DFT results

Crystal  Space group  System  Method  Remark  Computed min. direct gap [eV]  lab value
ZrPd2O6 (11-20) surface  P-31m  5.1 Å thick layer  DFT-PBEsol  -  0.389  -
Y4N2Te3 (010) surface  C2/m  4.0 Å thick layer  DFT-HSE06  -  2.923  -
Ca2BiF  P4/nmm  -  DFT-r2SCAN  -  1.080  -
Pb3Sn2SSe4 (100) surface  I4/mmm  8.5 Å thick layer  DFT-HSE06  -  1.364  -
AgBi2Se3Cl  P21/m  -  DFT-HSE06  -  1.618  -
PbHg4Se5 (100) surface  Imm2  4.4 Å thick layer  DFT-HSE06  -  2.379  -
BeCdSe2 (010) surface  Pmc21  13.9 Å thick layer  r²SCAN+D3(BJ)  -  2.249  -
tin(II) bromide  P-3m1  nanosheet, 4L  r²SCAN+rVV10  -  2.370  bulk SnBr2 (Pnma): band gap 3.4 eV
Na5HCl4 (100) surface  I4/mmm  7.8 Å thick layer  TASK  doubtful: the result may have an error that comes from the set-up or the analysis  5.674  -
LaCoN3  P-1  -  DFT-HSE06  -  1.677  -
MgLa2SnO6  R-3  -  DFT-HSE06  -  6.180  -
ScAsS (100) surface  P4/nmm  10.9 Å thick layer  HISS  -  1.178  -
RbReO4  I41/a  (001) surface, 13.0 Å film  DFT-HSE06  -  5.965  -
Sb2SeTe2  P-1  nanosheet, 1 layer thick  DFT (LDA)  -  0.808  bulk Sb2SeTe2 (R-3m): band gap 0.34 eV (296 K, optical transmission)
RbSb2  C2/m  -  DFT-r2SCAN  -  0.920  -
CsLi2Sb (100) surface  Pmmn  4.8 Å thick layer  DFT-PBEsol  -  1.208  -